Calculated properties

AgGaTe2 (I-42d), -1.5% uniaxial strain along [110] / HSE06 hybrid DFT / length of lattice vector a: 6.332 Å / unit cell dimension c: 12.26 Å / ρ_calc: 5.850 g/cm^3 / average nearest-neighbor distance: 2.674 Å / shortest Te–neighbor distance in the first coordination shell: 2.637 Å / maximum first-shell bond length around tellurium: 2.794 Å [lab value: unstrained AgGaTe2 (chalcopyrite, I-42d): a = 6.301, c = 11.96 Å (298 K), density 6.05 g/cm³ (X-ray)]
tetragonal RhMnHf2 (P4/mmm) / r2SCAN meta-GGA / length of lattice vector a: 3.191 Å / unit cell dimension c: 6.391 Å / ρ_calc: 13.13 g/cm^3 / average nearest-neighbor distance: 2.744 Å / shortest Mn–neighbor distance in the first coordination shell: 2.722 Å / maximum first-shell bond length around manganese: 2.722 Å
β-WB (Cmcm), +2.4% uniaxial strain along [010] / r2SCAN meta-GGA / length of lattice vector a: 3.139 Å / unit-cell edge length b: 8.661 Å / unit cell dimension c: 3.068 Å / ρ_calc: 15.50 g/cm^3 / average nearest-neighbor distance: 2.083 Å / shortest B–neighbor distance in the first coordination shell: 1.852 Å [lab value: WB (Cmcm): a = 3.135, b = 8.454, c = 3.066 Å (on the paper's own axes); unstrained WB (β, Cmcm): density 16 g/cm³]
tetragonal Ca4GeS5 (I4) / DFT (PBEsol) / length of lattice vector a: 8.853 Å / unit cell dimension c: 5.612 Å / ρ_calc: 2.970 g/cm^3 / average nearest-neighbor distance: 2.716 Å
tetragonal AgEuSeF (P4/nmm) / DFT (PBEsol) / length of lattice vector a: 4.062 Å / unit cell dimension c: 9.108 Å / ρ_calc: 7.907 g/cm^3 / average nearest-neighbor distance: 2.619 Å / shortest Se–neighbor distance in the first coordination shell: 2.756 Å / maximum first-shell bond length around selenium: 2.756 Å [lab value: a = 4.154 Å (powder, Rietveld refinement)]
rhombohedral TeS2 (R-3m) / HSE06+D3 / length of lattice vector a: 3.770 Å / unit cell dimension c: 18.46 Å / ρ_calc: 4.202 g/cm^3 / average nearest-neighbor distance: 2.653 Å / shortest S–neighbor distance in the first coordination shell: 2.653 Å / maximum first-shell bond length around sulfur: 2.653 Å
rhombohedral Pt3SeS5 (R3) / r2SCAN+D3(BJ) / length of lattice vector a: 6.198 Å / unit cell dimension c: 15.43 Å / ρ_calc: 8.005 g/cm^3 / average nearest-neighbor distance: 2.399 Å
In4GeBi2S (I-42m) / r2SCAN meta-GGA / length of lattice vector a: 6.396 Å / unit cell dimension c: 12.90 Å / ρ_calc: 6.176 g/cm^3 / average nearest-neighbor distance: 2.723 Å
rhombohedral V2HfC2 (R-3m) / r2SCAN meta-GGA / length of lattice vector a: 3.050 Å / unit cell dimension c: 21.56 Å / ρ_calc: 8.728 g/cm^3 / average nearest-neighbor distance: 2.085 Å
rhombohedral HgMgLi2F6 (R3), under uniaxial strain of +2% in the [0001] direction / r2SCAN meta-GGA / length of lattice vector a: 5.207 Å / unit cell dimension c: 14.31 Å / ρ_calc: 5.229 g/cm^3 / average nearest-neighbor distance: 1.963 Å / shortest Hg–neighbor distance in the first coordination shell: 2.233 Å / maximum first-shell bond length around mercury: 2.406 Å
rhombohedral Zn4CdSe4Te (R3m) / r2SCAN meta-GGA / length of lattice vector a: 4.113 Å / unit cell dimension c: 51.12 Å / ρ_calc: 5.436 g/cm^3 / average nearest-neighbor distance: 2.496 Å / shortest Te–neighbor distance in the first coordination shell: 2.629 Å / maximum first-shell bond length around tellurium: 2.738 Å
Al5C3N (P63mc), +0.5% uniaxial strain along [11-20] / r2SCAN meta-GGA / length of lattice vector a: 3.289 Å / unit cell dimension c: 21.67 Å / ρ_calc: 3.015 g/cm^3 / average nearest-neighbor distance: 1.923 Å / shortest C–neighbor distance in the first coordination shell: 1.887 Å / maximum first-shell bond length around carbon: 2.186 Å [lab value: unstrained Al5C3N (E9_4, P63mc): a = 3.28, c = 21.55 Å; unstrained Al5C3N (P63mc): density 3.039 g/cm³ (X-ray density, X-ray diffraction)]